DFT results

PET-MAD-S 1.6 (machine-learned potential) run on Ti3Ir2CuGaAl2 (Amm2, No. 38) (remark: without LO-TO splitting) finished: highest optical phonon frequency at Γ = 341 1/cm
PBEsol run on intermetallic Ba4Ca3Mg (P4/mmm, No. 123), point defect V_Ca^{0} (12-fold site), 32-atom supercell finished: D(E) averaged from about 0.4 eV below to about 0.4 eV above EF = 1.451 states/eV per atom
LDA run on ordered Sn0.5Ge0.5S0.375Se0.625 (Pm, No. 6), point defect P_S (site 2 of 3), 1/6 substitution (remark: doubtful: it includes the strain energy of another functional's geometry) finished: ΔE_sub = 1.48 eV
r²SCAN-L run on lithium yttrium fluoride LiYF4 (I41/a, No. 88), point defect Li_Y^{0}, 24-atom cell, chemical potentials of the pure elements (remark: doubtful: it includes the strain energy of another functional's geometry) finished: E_form = 13.02 eV
HSE06 run on ordered Sc3Te0.5Se0.5 (Amm2, No. 38) finished: bulk modulus B = 72 GPa
r²SCAN+SOC run on intermetallic TaCu (P4/nmm, No. 129), (100) face, film 11.1 angstroms in thickness finished: D(E) averaged from about 0.2 eV below to about 0.2 eV above EF = 0.717 states/eV per atom
HSE06 run on hafnium zirconium gallium antimonide Hf3Zr3GaSb2 (P-62m, No. 189) finished: E_f = -0.73 eV atom⁻¹
rev-vdW-DF2 run on FeAs4 (C2/m), (001) surface, 9.3 Å film finished: D(E) averaged from about 0.2 eV below to about 0.2 eV above EF = 0.562 states/eV per atom
PBEsol run on Nb2SC MAX phase, point defect V_C^{0}, 32-atom supercell finished: mean outward displacement of first-shell atoms from the defect site = -0.029 Å, largest displacement of a host atom = 0.056 Å
r2SCAN run on intermetallic Mn5Ga6 (Immm, No. 71), (001) face, film 5.9 angstroms in thickness finished: magnetic moment per atom = 1.70 Bohr magnetons per atom
HISS run on Sr3MgN (Pm-3m) finished: D(E) averaged from about 0.4 eV below to about 0.4 eV above EF = 0.579 states/eV per atom
PBEsol run on hafnium gallium nitride Hf5Ga2N3 (R-3m, No. 166), point defect V_Ga^{0}, 40-atom cell, chemical potentials of the pure elements finished: E_form = 3.13 eV
PBEsol run on intermetallic Ti3Ir (Immm, No. 71), point defect V_Ti^{0} (site 1 of 2), 36-site supercell, μ_Ti at the Ti-rich limit finished: E_form = 3.46 eV
PBEsol run on BiSO (I4/mmm, No. 139) (remark: without LO-TO splitting) finished: highest optical phonon frequency at Γ = 506 1/cm
r2SCAN run on intermetallic Zr5Ru6Al (C2/m, No. 12), point defect Hf_Zr (site 3 of 3), 1/10 substitution finished: unit-cell edge length a = 7.885 Å, b = 13.64 Å, c-axis lattice parameter = 4.543 Å, mean dopant-site bond length (CN = 8) = 2.783 Å, relative variation of the volume per atom = -0.222 %
HSE06 run on intermetallic CoNi2Zn (R-3m, No. 166), (11-20) face, film 5.0 angstroms in thickness (remark: doubtful: the run may have ended in a false, metastable or unconverged electronic or spin state) finished: magnetic moment per atom = 0.89 Bohr magnetons per atom
HSE06 run on Sc5Ru4Au (P4/mmm), (110) surface, 4.5 Å film finished: work function φ = 3.31 eV
LDA run on intermetallic TiNiAl6 (C2/m, No. 12), (010) face, film 7.8 angstroms in thickness finished: work function φ = 4.15 eV
HSE06 run on intermetallic BaRhZn2 (R3m, No. 160), (11-20) face, film 8.7 angstroms in thickness finished: computed energy gap = 0.00 eV
r2SCAN run on ordered Ga2.5Al0.5NAs2 (P3m1, No. 156) finished: computed ε(lowest unoccupied) − ε(highest occupied) = 0.000 eV
r2SCAN run on beryllium zinc mercury telluride BeZn2Hg2Te5 (P1, No. 1) finished: hole effective mass (harmonic mean over directions) = 0.235 mₑ, ΔH_mix relative to BeZn4Te5 (I-4) and BeHg4Te5 (I-4) = 4.808 meV per atom
BEEF-vdW run on cesium ruthenium oxide Cs4RuO4 (C2/m, No. 12) (remark: doubtful: it includes the strain energy of another functional's geometry) finished: E_f = -1.25 eV atom⁻¹
r2SCAN run on manganese platinum oxide MnPt3O8, point defect Sb_Pt in a sheet, 1/9 substitution finished: valence band maximum below the vacuum level = 6.17 eV
LDA run on SnSi2 (P2/m), neutral Si-on-Sn antisite (next to 2 Si and 2 Sn), 24-atom cell, Sn-rich (remark: doubtful: it includes the strain energy of another functional's geometry) finished: E_form = -0.23 eV
r²SCAN+rVV10 run on intermetallic MgScHfFe (P4mm, No. 99), (110) face, film 10.8 angstroms in thickness finished: D(E) averaged from about 0.2 eV below to about 0.2 eV above EF = 0.604 states/eV per atom
PBEsol run on europium palladium phosphide EuPdP (P63/mmc, No. 194), (11-20) face, film 8.2 angstroms in thickness finished: specific surface energy = 1.40 J/m^2
HSE06 run on intermetallic Sr4Ca3, (110)-oriented film, slab thickness ca. 10 Å, Miller indices {110} in the underlying cubic lattice, Ba substitution at the outermost Ca positions finished: D(E) averaged from about 0.2 eV below to about 0.2 eV above EF = 1.157 states/eV per atom
r2SCAN run on intermetallic MnNi5 (Cmmm, No. 65), (100) face, film 5.2 angstroms in thickness finished: average distance from each atom to its closest neighbor = 2.433 Å, film thickness (nucleus to nucleus) = 3.673 Å, closest atom–atom distance = 2.363 Å
SevenNet-l3i5 (machine-learned potential) run on Ag2CuSbTe4 (I-42m, No. 121), (100) face, film 6.2 angstroms in thickness finished: specific surface energy = 0.27 J/m^2
HISS run on clinopyroxene NaFeGe2O6 (remark: not the ground state) finished: maximum spin magnetic moment on a single atom = 4.226 μB; vs measured: ordered moment 3.857 μB (for Fe, 1.5 K, neutron powder diffraction)
HSE06 run on Pb3SSe2 (C2/c, No. 15), (010) face, film 6.4 angstroms in thickness finished: computed energy gap = 0.00 eV
HISS run on ordered W0.75Mo0.25N (Pmn21, No. 31), (010) face, film 11.4 angstroms in thickness finished: computed energy gap = 0.00 eV